Calculated properties

GGA-PBEsol run on AuAgCd2 (Pmm2) finished: density of states at the Fermi level = 0.252 states/eV per atom, mean Fermi velocity = 13.31 10⁵ m/s
GGA-PBE run on PdPtGe (Amm2), +5.4% shear strain between [010] and [001] finished: density of states within about 0.2 eV of the Fermi level = 0.227 states/eV per atom
GGA-PBE run on orthorhombic Ta3Cr2HfN6 (Pmm2), on the lattice of HfTi2Ta3N6 finished: net moment = 0.4 μB/atom
DFT-LDA run on monoclinic GaScN2 (Cm), -0.75% biaxial strain in the (001) plane finished: hole mass (harmonic mean over directions) = 0.524 m_e, energy relative to the unstrained cell = 1.232 meV/atom, mean in-plane stress, positive in tension = -2.052 GPa
Tersoff (force field) run on ideal β-cristobalite silica, -1% biaxial strain in the (111) plane finished: energy relative to the unstrained cell = 1.994 meV/atom, mean in-plane stress, positive in tension = -1.744 GPa
GGA-PBEsol run on trigonal Mg4GeSiO8 (P3m1), -1.6% uniaxial strain along [0001] finished: hole mass (harmonic mean over directions) = 3.323 m_e, energy relative to the unstrained cell = 2.700 meV/atom, uniaxial stress, positive in tension = -4.796 GPa
GGA-PBE run on NiAs-type CuSn, at 3 GPa finished: volume = 19 Å³/atom; vs lab value: CuSn (P63/mmc) at ambient pressure: volume = 19.33 Å³/atom (diffraction)
MACE-MPA-0 (machine-learned potential) run on tetragonal GST124 (I-4m2), at 1 GPa finished: volume = 31 Å³/atom
PET-OMat-S (machine-learned potential) run on TaNbC2 (Pmm2) (remark: without LO-TO splitting) finished: top optical phonon = 547 cm-1
GGA-PBE run on Ga2SeTe2, atomically thin sheet, on the lattice of Sc2SeTe2 finished: density of states within about 0.2 eV of the Fermi level = 0.438 states/eV per atom
PBEsol0 run on GeSi2N4 (P21/m) finished: theoretical smallest direct gap = 5.961 eV
PET-MAD-S 1.6 (machine-learned potential) run on rhombohedral Ti8C5 (R-3m), +3% biaxial strain in the (0001) plane finished: volume = 13 Å³/atom